DFT results

Task: estimate the HSE06 result for trigonal Ba7Na2S7Si2 (No. 157).
Answer: calculated bandgap 1.97 eV

Task: estimate the HSE06 result for monoclinic O8W2Zr (No. 5).
Answer: calculated bandgap 2.72 eV
In experiments on O8W2Zr (P213), the optical gap is 4.0 eV (at an unstated temperature).